Simulation summary

With HSEsol, we obtain for InSbSeTe2 (R-3m) a computed band gap of 0.60 eV. Calculations on Al6CuNi3Pt2 (Cm) with r²SCAN+SOC yield a density of states within about 0.4 eV of the Fermi energy of 0.303 states/eV per atom. Calculations on neutral V(In) (6-fold site) in Ba2In2O5 (barium indate) (Pmm2) (36 atoms/cell) with HSE06 yield a computed largest gap near EF of 0.942 eV, a computed gap between the highest occupied and lowest unoccupied levels of 0.721 eV, a net spin magnetic moment per cell of 3 Bohr magnetons and a max. atomic spin moment ms of 0.730 Bohr magnetons. When Ba2In2O5 (Ima2) is measured, the optical gap is 2.94 eV (at an unstated temperature, by diffuse reflectance spectroscopy, on a polycrystal). With r2SCAN, we obtain for MnPd10 (C2/m) a net spin moment of 0.70 μ_B/atom. Calculations on neutral Sn(Ta) in SnTaS2Se2 (P-3m1) (24 atoms per supercell, pure elements as reference) with LDA (remark: doubtful: it includes the strain energy of another functional's geometry) yield a formation enthalpy of 1.76 eV. With HSE06, we obtain for neutral Ge(Si) (site 1 of 5) in Ge2Si9C (Cm) (48 atoms/cell) a computed largest gap near EF of 0.943 eV and a computed gap between the highest occupied and lowest unoccupied levels of 0.943 eV. With HISS, we obtain for the (001) surface of BaLa2SnO6 (P21/c) (13.1 Å film) a computed Eg (direct) of 4.293 eV. With PBEsol, we obtain for Al6NbTi (010) (C2/m) (7.6 Å thick layer) a density of states within about 0.2 eV of the Fermi energy of 0.630 states/eV per atom. With PET-MAD-S 1.6 (machine-learned potential), we obtain for CuAg (R-3m) an E_form of 0.14 eV/atom. Calculations on the (100) surface of InTaO4 (Cmmm) (6.8 Å film) with MACE-MPA-0 (machine-learned potential) yield an E_surf of 1.48 J/m². Calculations on neutral V(Ti) (next to 8 Fe) in Fe2MnTi3 (P4/mmm) (24 atoms/cell) with PBEsol+DMFT yield a maximum PM-phase persistent d-shell moment of 0.605 Bohr magnetons and a highest instantaneous on-site magnetic moment of the d electrons of 2.003 Bohr magnetons. With HSE12s, we obtain for Y5PtS4 (I4/mmm) a density of states within about 0.4 eV of the Fermi energy of 0.439 states/eV per atom. Calculations on NbTa4 (001) (I4/m) (9.8 Å thick layer) with HISS yield a work function φ of 3.69 eV. Calculations on Cu(In) in D019 InTi3 (Cu doping level: 25%) with LDA yield a density of states within about 0.4 eV of the Fermi energy of 1.416 states/eV per atom. Calculations on Pd5CuBa2O8 (P-4m2) with r2SCAN (remark: doubtful) yield an E_form of -1.20 eV/atom. Calculations on a (10-10) film of InBiO2 (about 9 Å thick (on the ordered crystal's own axes), with Sb for the outermost Bi) with HISS+SOC yield a computed band gap of 0.00 eV. Calculations on a neutral Ni vacancy in YNi2In (P63/mmc) (32-atom cell, from the pure elements) with r2SCAN yield a formation enthalpy of 0.53 eV. Calculations on Cl(S) (site 5 of 8) in Zn5Hg2CdS8 (P3m1) (1-in-24 replacement) with r2SCAN yield a ΔE_sub of 0.95 eV. With r²SCAN+rVV10, we obtain for Cu3NiCo (110) (I4mm) (5.3 Å thick layer) a work function φ of 4.72 eV. With r2SCAN, we obtain for Ga3Co2Mn (110) (P4/mmm) (7.8 Å thick layer) (remark: doubtful) a work function φ of 4.71 eV. With r2SCAN, we obtain for Ga2ZnPdSc4 (11-20) (R-3m) (7.0 Å thick layer) a work function φ of 3.96 eV. Calculations on the (110) surface of BeCdSe2 (I-42d) (8.0 Å film) with HSEsol yield an E_vac − E_CBM of 3.43 eV. With PBEsol, we obtain for Ti15In6Bi2As (Fmmm) a bulk modulus K of 116 GPa. Calculations on a (001) film of Nb2Co7 (about 12 Å thick, with Ni for the outermost Co) with WC yield a computed band gap of 0.00 eV.